First-principles data

[optB88-vdW] GeSb2Se2Te2 in R3m, sheet, 1 layer (remark: doubtful): ionization potential = 5.0 eV
[PET-MAD-S 1.6 (machine-learned potential)] GeSi2N4 in P21/m, (010) surface, 4.5 Å film: E_surf = 2.8 J/m²
[MACE-MPA-0 (machine-learned potential)] ordered Cd0.5Zn0.5Se0.375Te0.625 in #6: VRH shear modulus G = 16.82 GPa, Young's modulus E in the Hill approximation = 44.57 GPa, Poisson's ratio (Voigt–Reuss–Hill average) = 0.325
[PBE] β-tin elemental silicon, O(i)^0 defect, 32-atom host supercell, chemical potentials taken from the elemental phases (remark: doubtful: it includes the strain energy of another functional's geometry): E_f = -1.6 eV
[PBE] MnP-type palladium monogermanide in #62, (010) surface, thickness t = 5.4 Å: DOS near E_F (about ±0.4 eV) = 0.438 states/eV per atom
[PBE] TiO2 in Pnma: V/N = 17 Å^3/atom; vs experiment: TiO2 (P42/mnm): volume 10.39 Å³/atom (300 K, diffraction)
[PET-OMAD-S (machine-learned potential)] ordered AgBr0.25Cl0.75 in #221: V/N = 21 Å^3/atom
[r²SCAN+rVV10] 1T-chromium ditelluride, two-dimensional crystal, 4 ML: net spin moment = 0.9 μB/atom
[LDA] YCI in #12, C(i)^0 defect, 24-atom host supercell, chemical potentials taken from the elemental phases (remark: doubtful: it includes the strain energy of another functional's geometry): E_f = 2.0 eV
[PBE] β-disodium disulfide, (11-20) surface, thickness t = 6.8 Å: ionization potential = 4.1 eV
[PET-OMat-S+D3(BJ) (machine-learned potential)] AlIn3Ga2As6 in #1: V/N = 26 Å^3/atom
[PW91] MoSeTe in #156, two-dimensional crystal, 2 ML (remark: doubtful): electron affinity χ = 4.7 eV
[GLLB-SC] W2MoS3Se3 in Cm (remark: doubtful): effective mass of electrons = 0.57 m₀
[PBE] InGa4N5 in R3m, neutral Ga vacancy (site 4 of 4), 30-atom cell: theoretical ε(lowest unoccupied) − ε(highest occupied) = 0.026 eV
[r²SCAN] PdNiSi2 in #11, V(Ni)^0 defect, 32-atom host supercell, chemical potentials taken from the elemental phases (remark: doubtful: it includes the strain energy of another functional's geometry): E_f = 1.9 eV
[HSE06] 4H-germanium, (0001) surface, 6.6 Å thick hydrogen-passivated film: electron affinity χ = 3.5 eV
[GLLB-SC] PbCdSSe in P63mc: effective mass of electrons = 0.35 m₀
[MS2] Pb5SnSe6 in #12, (010) surface, thickness t = 12.9 Å: electron affinity χ = 3.7 eV
[LDA] Ge2PBr in #31 (remark: doubtful: it includes the strain energy of another functional's geometry): formation energy from the elements = -0.3 eV atom⁻¹
[HSE06@PBE] ZrSSe in P3m1, sheet, 2 layers: theoretical minimum direct band gap = 2.328 eV
[PBE] InSb in P3m1, neutral In vacancy, 36-atom cell: average outward displacement of the defect's nearest neighbors = -0.350 Å, max. displacement of host atoms = 0.456 Å
[PBE] Ni3In2Bi2 in #12: shortest nearest-neighbor distance = 2.687 Å
[PET-OMat-S (machine-learned potential)] rutile germanium oxide, V(Ge)^0 defect, -2% biaxial (001) strain, 24-atom supercell, Ge-rich conditions: E_f = 11.0 eV
[r²SCAN] ordered Sn0.5Si1.5GeC in #156, In(Sn) defect, site fraction 1/4: DOS near E_F (about ±0.4 eV) = 0.096 states/eV per atom